DFT results

1. HfPdNiAl in F-43m: RPA@r2SCAN total-energy difference E − E_P-3m1 27.21 meV/atom
2. Al3Sb2As in Cmcm: HSEsol electronic DOS in a window of about ±0.4 eV centered on the Fermi energy 0.250 states/eV per atom
3. In2CaGeO6 in R-3, R-3 order with 20% unlike pairs: HSE (remark: doubtful: it includes the strain energy of another functional's geometry) relative energy taking the R-3 atomic ordering with 40% unlike-species pairs as zero 6.146 meV/atom
4. α-PtTi: WC volume per atom 15.2 Å³/atom [experimental value: PtTi (Pm-3m): volume 16.26 Å³/atom (diffraction)]
5. ReBaF6 in R-3m: SevenNet-0 (machine-learned potential) Voigt–Reuss–Hill shear modulus 11.07 GPa, polycrystalline Young's modulus (Hill) 30.86 GPa, c11 59.34 GPa, c12 44.41 GPa, c13 36.81 GPa, c33 81.09 GPa
6. C4H6N4O3S2 in P-1, -1.5% biaxial strain in the (100) plane, other dimensions held: HSE06+D3(BJ) (remark: doubtful) hole effective mass (harmonic mean over directions) 6.287 m_0
7. Ti2SiBiTe2 in P-4m2: DFT-LDA volume per atom 20.5 Å³/atom
8. GaZn2Y3 in P-3m1, +2.4% biaxial strain in the (0001) plane: GGA-PBEsol volume per atom 22.7 Å³/atom
9. AlLiPdSc in I-4m2: MS2 electronic DOS in a window of about ±0.2 eV centered on the Fermi energy 0.731 states/eV per atom, average band velocity magnitude at EF 3.399 10⁵ m/s
10. PbSnCaSrTe4 in P2/m, +2% uniaxial strain along [010]: GGA-PBEsol hole effective mass (harmonic mean over directions) 0.268 m_0, strain energy 1.749 meV/atom, uniaxial stress (tension positive) 0.851 GPa
11. K2NaYCl6 in R-3, +3% biaxial strain in the (0001) plane, other dimensions held: HSE theoretical minimum direct energy gap 6.545 eV, median optical transition energy 11.04 eV, strain energy 6.097 meV/atom, half-trace of the in-plane stress tensor (compression negative) 1.147 GPa
12. Ni3PdFeCo3 in P4mm: MACE-MPA-0 (machine-learned potential) formation energy from the elements 0.04 eV per atom
13. PbGe2Si5 in Pmm2: B1WC theoretical band gap Eg 0.57 eV
14. K6AsBi in P-6m2, +1% biaxial strain in the (10-10) plane, other dimensions held: GGA-PBEsol (remark: doubtful: the gap is so narrow that the bands may be crossed or inverted) theoretical minimum direct energy gap 0.079 eV
15. GaV2O6 in C2/m: HSE magnetization M 0.11 Bohr magnetons per atom
16. Ge6Si3C in R3m, +2.4% biaxial strain in the (0001) plane, other dimensions held: r²SCAN theoretical band gap Eg 0.00 eV